ordered Ba$_{0.5}$SrCa$_{1.5}$Hg$_2$ (Pm) by DFT (r2SCAN) → density of states within about 0.4 eV of the Fermi level 0.820 states/eV per atom
tungsten chromium boride WCrB$_8$ (C2/m), C-on-B substitution (site 2 of 4), 12.5% C by DFT (r2SCAN) → density of states within about 0.4 eV of the Fermi level 0.185 states/eV per atom
HfZrC (Pmn21), Ta substituting for Hf, 1 in 8 by DFT-PBE → density of states within about 0.4 eV of the Fermi level 0.594 states/eV per atom
ordered Ga$_{0.5}$Al$_{0.5}$ (Aem2), Cd-on-Ga substitution, 1 in 16 by optB88-vdW → density of states within about 0.4 eV of the Fermi level 0.236 states/eV per atom
C49-TiSi$_2$, Ge-on-Si substitution (next to 4 Si and 4 Ti), 5% Ge by DFT-PBE → density of states within about 0.4 eV of the Fermi level 0.302 states/eV per atom
tungsten tantalum sulfide WTaS$_4$ (P-3m1), neutral vacancy on the Ta sublattice, 48-atom cell by DFT (r2SCAN) → density of states within about 0.4 eV of the Fermi level 0.287 states/eV per atom
TiMoAl6 (C2/m) by DFT-PBEsol → density of states within about 0.4 eV of the Fermi level 0.310 states/eV per atom
Bi1 Ga1 In2 P2 (P3m1), Ge-on-Bi substitution, 1 in 4 by DFT (LDA) → density of states within about 0.4 eV of the Fermi level 0.114 states/eV per atom
L12 Pd$_3$Au by DFT-PBEsol (remark: doubtful) → density of states within about 0.4 eV of the Fermi level 1.151 states/eV per atom, energy of mixing from Pd and Au in the Fm-3m structure -56.31 meV/atom
TiNiCu intermetallic (I4mm), Fe-on-Ni substitution, 1 in 9 by DFT (LDA) → density of states within about 0.4 eV of the Fermi level 0.534 states/eV per atom
Li$_2$PdAl intermetallic (F-43m) by DFT-PBE (remark: doubtful) → density of states within about 0.4 eV of the Fermi level 0.378 states/eV per atom
S2 Se2 Ta1 W1 (P3m1) by DFT (LDA) → density of states within about 0.4 eV of the Fermi level 0.352 states/eV per atom
Hf (Fm-3m) by DFT-PBEsol → density of states within about 0.4 eV of the Fermi level 1.402 states/eV per atom
CrTaSe4 (P-6m2), Zr substituting for Ta, 1 in 4 by rev-vdW-DF2 (remark: doubtful) → density of states within about 0.4 eV of the Fermi level 0.474 states/eV per atom
ZrTiN2 (P4/mmm), P substituting for N (next to 2 Ti and 4 Zr), 1 in 16 by DFT-PBE → density of states within about 0.4 eV of the Fermi level 0.440 states/eV per atom
MgGaAl$_{14}$ intermetallic (R-3m) by DFT (LDA) → density of states within about 0.4 eV of the Fermi level 0.369 states/eV per atom, highest zone-centre vibration of the computed cell 267.6 cm⁻¹
Ga4N3As (Pmm2) by DFT (r2SCAN) → density of states within about 0.4 eV of the Fermi level 0.064 states/eV per atom
MgCuAl2 (Cmcm), Au substituting for Cu, 12.5% Au by DFT (r2SCAN) → density of states within about 0.4 eV of the Fermi level 0.254 states/eV per atom
TaNbAsP (Imm2), Sb substituting for As, 1 in 9 by DFT-PBE → density of states within about 0.4 eV of the Fermi level 0.243 states/eV per atom
Hf1 S2 Te2 W1 (P-6m2), As-on-Te substitution, 1 in 8 by DFT (LDA) → density of states within about 0.4 eV of the Fermi level 0.487 states/eV per atom
ordered NbAs$_{0.75}$P$_{0.25}$ (Cm), C-on-P substitution, 1 in 6 by DFT (r2SCAN) → density of states within about 0.4 eV of the Fermi level 0.297 states/eV per atom
SrPt$_2$ intermetallic (Fd-3m) by DFT-PBEsol → density of states within about 0.4 eV of the Fermi level 0.561 states/eV per atom
AuCu3-type YSn$_3$ (Pm-3m), neutral interstitial Sn, 32-atom cell by DFT-PBE → density of states within about 0.4 eV of the Fermi level 0.526 states/eV per atom
titanium nitride TiN (P6$_3$/mmc) by DFT-PBE → density of states within about 0.4 eV of the Fermi level 0.388 states/eV per atom
ordered Hf$_{0.5}$Zr$_{0.5}$N (P-6m2) by DFT-PBE → density of states within about 0.4 eV of the Fermi level 0.264 states/eV per atom
cubic Laves phase ZrNi$_2$, Sc-on-Zr substitution, 25% Sc by SCAN → density of states within about 0.4 eV of the Fermi level 0.788 states/eV per atom
tantalum niobium nitride TaNbN (P31m), neutral vacancy on the N sublattice (site 1 of 2), 27-atom cell by DFT-PBEsol → density of states within about 0.4 eV of the Fermi level 0.494 states/eV per atom
C15 ZrFe2 (Fd-3m) by DFT (LDA) → density of states within about 0.4 eV of the Fermi level 1.151 states/eV per atom, spin polarisation near the Fermi level -16.52 %, largest spin moment on one atom 1.483 μB [experiment: ordered moment 2.11 μB (for Fe, leaving out a diffuse negative magnetisation, at 4.2 K, by polarised neutron diffraction, on a single crystal)]
ordered PtGe$_{0.375}$Si$_{0.625}$ (Pm), neutral vacancy on the Pt sublattice (site 1 of 6), 32-atom cell by DFT-PBE → density of states within about 0.4 eV of the Fermi level 0.285 states/eV per atom
Mo1 S2 Se2 V1 (P3m1), neutral S on the Se site (next to 3 Mo), 24-atom cell by PBE+D3(BJ) → density of states within about 0.4 eV of the Fermi level 0.276 states/eV per atom, spin polarisation near the Fermi level -23.20 %, net spin moment of the cell 3.295 μB, largest spin moment on one atom 0.744 μB
ordered TiSi$_{0.5}$Ge$_{0.5}$ (Pmmm), Ga-on-Ge substitution, 1 in 8 by DFT-PBEsol → density of states within about 0.4 eV of the Fermi level 0.627 states/eV per atom
C2 Mo1 Si1 (P6$_3$mc) by DFT-PBEsol → density of states within about 0.4 eV of the Fermi level 0.461 states/eV per atom